1. orthorhombic SiH2F2 [No. 38]: optB86b-vdW volume 19 Å³ per atom
2. V2NiB2 [P4/mbm]: r²SCAN volume 9 Å³ per atom
3. orthorhombic KCrSe [No. 63]: r²SCAN volume 29 Å³ per atom
4. orthorhombic Sm2Ni2Zn [No. 71]: GGA-PBE volume 19 Å³ per atom
5. trigonal Sr3C6Se2Cl2 [No. 164]: r2SCAN+rVV10 volume 21 Å³ per atom
6. trigonal CoCl2 [No. 164]: r2SCAN+rVV10 volume 20 Å³ per atom [experiment: CoCl2 (R-3m): volume = 21.09 Å³/atom (diffraction)]
7. monoclinic TiGe2O6 [No. 5]: HSE volume 16 Å³ per atom
8. trigonal Rb3Bi2Br9 [No. 164]: r2SCAN+rVV10 volume 37 Å³ per atom
9. tetragonal KSbTe2 [No. 140]: r2SCAN+rVV10 volume 35 Å³ per atom
10. KBeAs [P63/mmc]: r2SCAN+rVV10 volume 22 Å³ per atom
11. hexagonal Ba3Dy2O3(BO3)2 [No. 194]: r²SCAN volume 16 Å³ per atom
12. Hf2TaN2 [R3m]: r²SCAN volume 13 Å³ per atom
13. monoclinic RbKBa2F6 [No. 11]: r²SCAN volume 20 Å³ per atom
14. orthorhombic Mn2B: GGA-PBE volume 9 Å³ per atom [experiment: Mn2B (I4/mcm): volume = 9.29 Å³/atom (diffraction)]
15. T′-Pr2CuO4: r²SCAN volume 14 Å³ per atom [experiment: volume = 13.69 Å³/atom (diffraction)]
16. orthorhombic CaFe2O4 [No. 65]: r2SCAN+U volume 12 Å³ per atom
17. triclinic RbFe2OCl5 [No. 2]: r2SCAN+U volume 29 Å³ per atom
18. TlC7F [P3]: r2SCAN+rVV10 volume 12 Å³ per atom
19. tetragonal Rb2LiYSb2 [No. 115]: r²SCAN volume 36 Å³ per atom
20. orthorhombic RbCu2Cl3 [No. 36]: HSE volume 26 Å³ per atom
21. Rb2CuFeCl6 [R-3m]: r2SCAN+rVV10 volume 24 Å³ per atom
22. vacancy-ordered double perovskite Rb2HfBr6 [Fm-3m]: r2SCAN+rVV10 volume 33 Å³ per atom
23. monoclinic KLaGeSe4 [No. 4]: GGA-PBE volume 32 Å³ per atom
24. rhombohedral Rb3LuBr6 [No. 167]: r2SCAN+rVV10 volume 37 Å³ per atom